First-principles data

According to AM05, InGa2 [I4/mmm] (on the lattice of InSn2) (remark: doubtful: it relaxed to a cell whose proportions differ from the given one's by over 8%) has a density of states within about 0.2 eV of the Fermi level of 0.544 states/eV per atom and a mean Fermi velocity of 8.598 10⁵ m/s.
At the LDA level, Cu2MoBr6 [R-3] (+2.4% biaxial strain in the (0001) plane, other dimensions held) shows a density of states within about 0.2 eV of the Fermi level of 0.520 states/eV per atom, a spin polarisation near the Fermi level of 99.76 % and a largest spin moment on one atom of 2.060 μB.
According to r²SCAN, MgHfBi [P4/nmm] has a density of states within about 0.2 eV of the Fermi level of 0.308 states/eV per atom.
At the r²SCAN level, Ta2Al [P63/mmc] shows a density of states within about 0.2 eV of the Fermi level of 0.592 states/eV per atom.
According to HSE, MoRu2Ni [P-6m2] (at 6 GPa) has a density of states within about 0.2 eV of the Fermi level of 0.907 states/eV per atom and a mean Fermi velocity of 3.899 10⁵ m/s.
At the r2SCAN-L level, ScV2N2 [Immm] shows a density of states within about 0.2 eV of the Fermi level of 0.507 states/eV per atom.
According to GW (G0W0 from PBE), WC-type MoP (+1.5% biaxial strain in the (0001) plane) has a density of states within about 0.2 eV of the Fermi level of 0.449 states/eV per atom and a mean Fermi velocity of 5.801 10⁵ m/s.
According to rMS-RPBEl, TaTiSi2 [Pmn21] has a density of states within about 0.2 eV of the Fermi level of 0.490 states/eV per atom.
According to r²SCAN, ThCr2Si2-type LaCo2P2 (at 2 GPa) has a density of states within about 0.2 eV of the Fermi level of 0.586 states/eV per atom, a spin polarisation near the Fermi level of 21.88 % and a largest spin moment on one atom of 0.675 μB. Measurements on LaCo2P2 (I4/mmm) find an ordered moment of 0.44 μB (for Co, by neutron diffraction, on a polycrystal).
At the MVS level, BaSrCaFeO5 [Imm2] (at 2 GPa) shows a density of states within about 0.2 eV of the Fermi level of 0.283 states/eV per atom, a spin polarisation near the Fermi level of 99.95 % and a largest spin moment on one atom of 3.458 μB.
According to rev-vdW-DF2, Ti2V3CN4 [P-6m2] has a density of states within about 0.2 eV of the Fermi level of 0.506 states/eV per atom, a spin polarisation near the Fermi level of 14.96 % and a largest spin moment on one atom of 0.375 μB.
According to HSE12s+SOC, Ta2Nb2CN [P3m1] (-2% biaxial strain in the (11-20) plane) has a density of states within about 0.2 eV of the Fermi level of 0.296 states/eV per atom, an energy relative to the unstrained cell of 20.39 meV/atom and a mean in-plane stress, positive in tension of -12.37 GPa.
At the HSE level, HfTaAsP [P-6m2] shows a density of states within about 0.2 eV of the Fermi level of 0.345 states/eV per atom.
At the LDA+U level, Hg4SSe2Te [Cmmm] (on the lattice of Eu4SSe2Te) shows a density of states within about 0.2 eV of the Fermi level of 0.659 states/eV per atom.
At the GGA-PBEsol level, SrRhIrGe2 [I-4m2] shows a density of states within about 0.2 eV of the Fermi level of 0.285 states/eV per atom, a shear modulus (Hill average) of 68.17 GPa, a Young's modulus (Hill average) of 168.1 GPa, an elastic constant C11 of 216.7 GPa, an elastic constant C12 of 82.88 GPa and an elastic constant C13 of 61.49 GPa.
According to r2SCAN-L, rock-salt InP [Fm-3m] (-1.5% uniaxial strain along [111]) has a density of states within about 0.2 eV of the Fermi level of 0.533 states/eV per atom, a mean Fermi velocity of 6.559 10⁵ m/s, an energy relative to the unstrained cell of 1.430 meV/atom and a uniaxial stress, positive in tension of -1.401 GPa.